DFT results

Formula & Symmetry & Theory & Mean atomic volume [Å³/atom] & observed \\
\hline
CuAu-ordered InGaP$_{2}$ & - & PET-OMat-S (machine-learned potential) & 23.6 & - \\
SiGe$_{3}$ & P-4m2 & AM05 & 22.6 & - \\
L12 Ag3Au & Pm-3m & EAM (force field) & 16.8 & - \\
hexagonal close-packed Pt & - & MEAM (force field) & 15.0 & Pt (Fm-3m): volume = 15.09 Å³/atom (diffraction) \\
ZnTe & F-43m & PBE+D3(BJ) & 28.0 & volume = 28.22 Å³/atom (diffraction) \\
SnSi$_{3}$ & P3m1 & PET-OMAD-S (machine-learned potential) & 23.2 & - \\
Y$_{2}$HfSiO$_{7}$ & Cm & PBEsol & 14.4 & - \\
BiSbI$_{6}$ & R-3 & PBE+D3(BJ) & 41.3 & - \\
Cu$_{3}$AgO$_{2}$ & R-3m & LDA & 13.1 & - \\
In2BAlSb4 & Pm & MACE-MPA-0 (machine-learned potential) & 29.9 & - \\
HfWO$_{4}$ & Pc & PET-OMat-S (machine-learned potential) & 11.7 & - \\
Mg$_{2}$CdZnO$_{4}$ & Pm & MACE-MPA-0 (machine-learned potential) & 13.3 & - \\